crystal  space group  case  method  remark  result  experimental value
t-ZrO$_2$(100) slab  -  9.0 Å thick film  GGA-PBE  -  surface energy per unit area 1.3 J m⁻²  ZrO2 (tetragonal, P42/nmc): mean surface energy 0.9 J/m² (nanostructure, surface enthalpy, nanocrystalline samples, area from XRD crystallite size, oxide melt solution calorimetry)
bcc Cr  -  -  GGA-PBE  doubtful  cell length a 2.848 Å  a = 2.885 Å (293 K, X-ray diffraction)
ordered In$_{0.2}$Ga$_{0.8}$N  I$\bar{4}$  neutral $\mathrm{Ga_{i}}$ center, periodic cell with 30 atoms  DFT-LDA  doubtful: the moment doesn't fit the electron count, so bands are partly filled on this k-mesh  M$_{tot}$ per cell 0.765 Bohr magnetons; highest spin moment of any atom 0.079 Bohr magnetons  -
beta-Ga$_2$O$_3$(100) slab  C2/m  18.2 Å thick film  r2SCAN meta-GGA  -  calculated band-gap energy 2.6 eV  bulk Ga2O3 (β, C2/m): optical gap 4.7 eV (single crystal, (100) face, UV transmission)
ordered In$_{0.5}$Ga$_{0.5}$S  Pmn2$_1$  -  GGA-PBEsol  -  cell length a 3.773 Å; cell parameter along the b axis 4.464 Å; lattice parameter c 10.14 Å; crystal density 4.835 g/cm3; mean nearest-neighbour (NN) spacing 2.383 Å; closest atom–atom distance 2.310 Å  -
Cd$_3$SiO$_5$  P4/nmm  neutral $\mathrm{V_{Cd}}$ center (5-fold site), periodic cell with 36 atoms  PBE+D3  -  calculated maximum gap around the Fermi energy 0.833 eV; calculated HOMO-LUMO gap 0.000 eV  -
Mg$_2$SiGeO$_6$  Cm  -  GGA-PBE  -  nearest-neighbor distance averaged over Si atoms 1.642 Å; nearest-neighbor distance averaged over Ge atoms 1.740 Å  -
Sn2Pt2S3Se5  -  sheet  MS2  -  calculated band-gap energy 1.7 eV  -
ordered Mg$_{1.5}$Zn$_{0.5}$In  P$\bar{6}$2m  -  GGA-PBE  -  average DOS within approximately ±0.2 eV of the Fermi level 0.383 states/eV per atom; modulus of rigidity (Hill average) 10.99 GPa; Hill-averaged Young's modulus 30.22 GPa; c$_{11}$ 57.30 GPa; c$_{12}$ 30.72 GPa; c$_{13}$ 29.97 GPa  -
ordered InAs$_{0.25}$P$_{0.75}$  P$\bar{4}$3m  -  GGA-PBE  -  highest phonon frequency at q = 0 for the cell used in the calculation 299.2 cm^-1; E$_{mix}$ (ref. InAs and InP, both F$\bar{4}$3m) 6.280 meV/atom  -
HfSn$_2$S$_5$Se  -  freestanding sheet  r2SCAN meta-GGA  -  VBM depth below vacuum 6.4 eV  -
Ge2CO2  I-4m2  sheet, 2 layers  PBE+D3  -  VBM depth below vacuum 7.6 eV  -
Na3ScCl6  P21/c  (010) surface, 14.4 Å film  r2SCAN meta-GGA  -  VBM depth below vacuum 7.4 eV  -
α-Si$_3$N$_4$  -  $\mathrm{C_{N}}$ center (site 4 of 4), substituted fraction x = 1/16  DFT-LDA  -  calculated maximum gap around the Fermi energy 3.257 eV; calculated HOMO-LUMO gap 0.648 eV  undoped Si3N4 (P31c): optical gap 5.6 eV (powder, diffuse reflectance edge)
GeSi$_5$  Imm2  $\mathrm{Ga_{Si}}$ center (next to 2 Ge and 2 Si), substituted fraction x = 1/25  GGA-PBE  -  ΔE$_{sub}$ 0.5 eV  -
TaSTe  R3m  freestanding sheet, 4-layer  r²SCAN+rVV10  -  average DOS within approximately ±0.2 eV of the Fermi level 0.874 states/eV per atom  -
ScYN$_2$  P4/mmm  -  GGA-PBEsol  -  mean atomic volume 13 A^3/atom  -
HfVO$_4$(100) slab  P$\bar{4}$2$_1$m  7.0 Å thick film  WC  doubtful: it includes the strain energy of another functional's geometry  surface energy per unit area 1.1 J m⁻²  -
ScNbSi2  Pmn21  (100) surface, 5.5 Å film  DFT-LDA  doubtful: it includes the strain energy of another functional's geometry  surface energy per unit area 2.2 J m⁻²  -
rhombohedral Bi$_2$Te$_3$  -  -  r²SCAN+D3(BJ)  -  calculated direct gap E$_g$,dir 0.680 eV  smallest direct gap 0.18 eV
ordered Mg$_{0.5}$Zn$_{0.5}$O  P$\bar{4}$m2  neutral $\mathrm{O_{i}}$ center, 32-atom cell, μ$_i$ = μ$_i$(pure element)  GGA-PBE  -  defect formation enthalpy ΔH$_f$ 1.4 eV  -
CdZnSSe  Pmc21  neutral Se-on-S antisite, 32-atom cell  GGA-PBEsol  -  mean outward relaxation of the nearest neighbours around the defect 0.091 Å; maximum host-atom displacement 0.099 Å  -
ordered In$_{0.2}$Ga$_{0.8}$P(11$\bar{2}$0) slab  R3m  5.9 Å thick film  LAK  -  E$_{vac}$ − E$_{CBM}$ 4.8 eV  -
Cd5S3SeTe  R3m  (11-20) surface, 6.4 Å film  PBE+D3(BJ)  -  E$_{vac}$ − E$_{CBM}$ 3.9 eV  -